Calculated properties

Compound  Symmetry  Case  Theory  Remark  Result  experiment
A15 Ta₃Sn  -  under biaxial strain of -1.2% in the (001) plane  HSE12s  -  volume per atom 18 Å³/atom  unstrained Ta3Sn (Pm-3n): volume 18.36 Å³/atom (diffraction)
ordered Sc₀.₂₅In₀.₅Al₀.₂₅N  Cmmm  -  LDA  -  electron effective mass m* 0.24 m_e  -
boron arsenate  F4̄3m  lattice parameters set to BNbO₄ values  r²SCAN  doubtful: two programs disagree under PBEsol  low-frequency dielectric constant 20  -
dimanganese arsenide  P4/nmm  uniaxially strained by +3% along [100]  PET-OMat-S (machine-learned potential)  -  volume per atom 14 Å³/atom  unstrained Mn2As (P4/nmm): volume 14.86 Å³/atom (diffraction)
Ti₃AuN  Pm3̄m  under biaxial strain of +1% in the (001) plane  HISS  doubtful: the cells may be in different spin or electronic states, so their differences needn't come from the stated change  lowest ω_opt(Γ) (< 0 if imaginary) 137.7 1/cm  -
HfRh2Ni  P4/mmm  -  HSE12  -  calculated VBM–CBM gap 0.0 eV  -
Hf₂VPt  Fm3̄m  -  HSE06  -  D(E) averaged from about 0.2 eV below to about 0.2 eV above E_F 0.781 states/eV per atom; electron spin polarization in an energy window around E_F -31.38 %; max. atomic spin moment m_s 2.173 μ_B  -
AgYAl  P6₃/mmc  -  OFR2  -  volume per atom 21 Å³/atom  -
hexagonal WC  P-6m2  +3% biaxial strain in the (11-20) plane  PBEsol  without LO-TO splitting  top zone-centre optical mode 585 1/cm  -
MoW₂B₆  R3̄m  -  WC  -  D(E) averaged from about 0.4 eV below to about 0.4 eV above E_F 0.437 states/eV per atom  -
Nb₅AlC₂  P6̄m2  -  HSE06  -  D(E) averaged from about 0.2 eV below to about 0.2 eV above E_F 0.474 states/eV per atom  -
Sr2Li2HfSe5  C2/m  -0.5% biaxial strain in the (001) plane  BEEF-vdW  doubtful: the cell may not be fully relaxed  volume per atom 25 Å³/atom  -
gamma′-TiNi₃  -  -  PBEsol  -  volume per atom 11 Å³/atom  TiNi3 (P63/mmc): volume 11.67 Å³/atom (diffraction)
EuZnSi  P6₃/mmc  -  HSE06  -  D(E) averaged from about 0.2 eV below to about 0.2 eV above E_F 0.150 states/eV per atom; electron spin polarization in an energy window around E_F 79.92 %; max. atomic spin moment m_s 6.971 μ_B  -
PbFCl-type CeOBr  -  -  PBEsol+U  -  max. atomic spin moment m_s 0.983 μ_B  -
γ-TiAl  P4/mmm  -  WC  -  D(E) averaged from about 0.2 eV below to about 0.2 eV above E_F 0.912 states/eV per atom; Fermi-surface average of v_F 3.642 10⁵ m/s  -
lithium iodide  P6₃/mmc  -  r²SCAN  -  volume per atom 32 Å³/atom  LiI (Fm-3m): volume 27.00 Å³/atom (diffraction)
CsGeSb  P3m1  -  BEEF-vdW  -  heat of formation -0.3 eV/atom  -
Sr₂AsI  R3̄m  uniaxially strained by -1.5% along [11̄00]  r²SCAN  without LO-TO splitting  top zone-centre optical mode 158 1/cm  -
MgRh₂Si  Fm3̄m  -  HSEsol  -  D(E) averaged from about 0.2 eV below to about 0.2 eV above E_F 0.178 states/eV per atom; Fermi-surface average of v_F 6.939 10⁵ m/s  -
ScGaTe₃  Cmc2₁  -  DD-PBE0  -  calculated direct gap E_g,dir 0.759 eV  -
NbMo₂C₂  R3̄m  -  PBEsol  -  c33 491.4 GPa; c44 96.21 GPa; VRH Poisson's ratio 0.304; v_L (polycrystal) 7.381 km/s; transverse sound velocity v_t of the polycrystalline aggregate 3.915 km/s; Debye temperature from elastic constants 572.8 K  -
InAgSSe  R-3m  on the lattice of YAgSSe  r²SCAN  -  lowest ω_opt(Γ) (< 0 if imaginary) -49.06 1/cm  -
KTlH₂I₄  I422  -  r²SCAN+SOC  doubtful  orientationally averaged effective hole mass (harmonic average) 1.625 m_e  -